crystal, space group, case, functional, remark, result, experiment
Al8Sb5As3, R3, -, r²SCAN, -, formation enthalpy -0.22 eV/atom, -
Y2CuGa, P4/mmm, -, MACE-MPA-0 (machine-learned potential), -, bulk modulus B 72 GPa, -
MgSnPSb, I212121, -, r²SCAN, -, volume per atom 29.4 Å³ per atom, -
Cs3AuCl2, I4/mmm, -, r²SCAN+rVV10, -, volume per atom 42.7 Å³ per atom, -
InScMo2O8, P-3m1, -, PET-MAD-S 1.6 (machine-learned potential), -, VRH shear modulus G 18.98 GPa; VRH Young's modulus 48.32 GPa; elastic constant C11 86.65 GPa; elastic constant C12 40.25 GPa; elastic constant C13 17.82 GPa; elastic constant C33 35.84 GPa, -
TaWGeSi3, P4mm, +1.6% biaxial strain in the (100) plane, r²SCAN, -, volume per atom 14.6 Å³ per atom, -
Cu7Ge, Fm-3m, -, r²SCAN, -, mass per unit volume 9.048 g cm⁻³; mean nearest-neighbour (NN) spacing 2.561 angstrom; lattice parameter a 7.242 angstrom; average nearest-neighbor distance at the 12-coordinate Ge site 2.561 angstrom, -
Sr2GaNbO6, I4/m, -, PBEsol, doubtful, hole conductivity effective mass (directional harmonic mean) 1.683 m_e, -
In2GaAl2P5, I-4m2, -, evGW@r²SCAN, -, calculated minimum vertical band gap 2.321 eV, -
1T-molybdenum ditelluride, -, -, r²SCAN+rVV10, -, mass per unit volume 7.540 g cm⁻³; mean nearest-neighbour (NN) spacing 2.733 angstrom; lattice parameter a 3.521 angstrom; c 7.204 angstrom; min. NN distance for Mo 2.733 angstrom, "MoTe2 (hexagonal, P63/mmc): density = 7.7 g/cm³ (298 K)"
MgTiF6, Fm-3m, -, PET-MAD-S 1.6+D3(BJ) (machine-learned potential), -, frequency of the lowest Γ-point optical mode (negative values denote imaginary frequencies) -36.51 1/cm, -
Li6SbAs, P4/mmm, 1 + 1 superlattice, WC, -, volume per atom 15.8 Å³ per atom, -
CoPtNiSi3, R3m, -, PET-OMat-S (machine-learned potential), -, VRH shear modulus G 17.21 GPa; VRH Young's modulus 49.72 GPa; elastic constant C11 185.6 GPa; elastic constant C12 153.4 GPa; elastic constant C13 137.6 GPa; elastic constant C33 145.2 GPa, -
BaLaZnIn3, P3m1, -, r²SCAN, doubtful: the cell and its end members may not have kept one structure, ΔE_mix vs. P6/mmm BaLaZn4 and P6/mmm BaLaIn4 -62.39 meV per atom, -
GaAlIn3BAs6, Cm, -, r²SCAN+D3(BJ), doubtful: the gap is so narrow that the bands may be inverted, m_e* 0.07 m_e, -
VMo, Imma, -, PBEsol, -, resistivity ρ at 300 K 6.9 micro-ohm cm, -
Rb2LaBiTe3S, Pm, -, LDA, doubtful, m_e* 0.22 m_e, -
KB3S5, P1, -, evGW0@r²SCAN, -, calculated minimum vertical band gap 4.676 eV, -
BeZnPb2Sb2As2, P1, -, HSE06, -, formation enthalpy -0.03 eV/atom, -
SrTiPt2In, I-4m2, -, rVV10, doubtful: it includes the strain energy of another functional's geometry, formation enthalpy -0.68 eV/atom, -
LiBeSb, F-43m, -, PET-MAD-S 1.6 (machine-learned potential), -, volume per atom 18.1 Å³ per atom, LiBeSb (P63mc): volume = 16.78 Å³/atom (diffraction)
Sr2In2O5, P4/mmm, -, SCAN+rVV10, -, volume per atom 15.1 Å³ per atom, Sr2In2O5 (Ima2): volume = 15.46 Å³/atom (diffraction)
Mg2KInS4, I-42m, -, LDA, -, m_e* 0.27 m_e, -
AgCu2PS4, Pmn21, -0.8% biaxial strain in the (001) plane, PBEsol, -, strain energy E_s 1.044 meV per atom; mean in-plane stress (negative in compression) -1.169 GPa, -